First-principles data

CuZn intermetallic (P4/mmm); PET-OMat-S (machine-learned potential); volume 13 Å³/atom; vs expt.: CuZn (Pm-3m): volume = 12.77 Å³/atom (diffraction)
AuGa (Pnma); DFT-PBE; volume 19 Å³/atom; vs expt.: volume = 17.14 Å³/atom (diffraction)
Si; SevenNet-l3i5 (machine-learned potential); volume 20 Å³/atom; vs expt.: volume = 20.02 Å³/atom (300 K, diffraction)
Pd₂AuAgCu₂Sn₂ (Pm); TPSS; volume 16 Å³/atom
SiS₂ (P4₂/nmc); PBE+D3(BJ); volume 20 Å³/atom; vs expt.: SiS2 (I-42d): volume = 21.34 Å³/atom (diffraction)
α-MgH₂ (P4₂/mnm); PET-MAD-S 1.6 (machine-learned potential); volume 10 Å³/atom; vs expt.: volume = 10.27 Å³/atom (diffraction)
sodium lanthanum cadmium phosphide (NaLaCd₄P₄) (P2/m); PET-MAD-S 1.6 (machine-learned potential); volume 23 Å³/atom
InAlPAs (Pm); DFT-PBE; volume 25 Å³/atom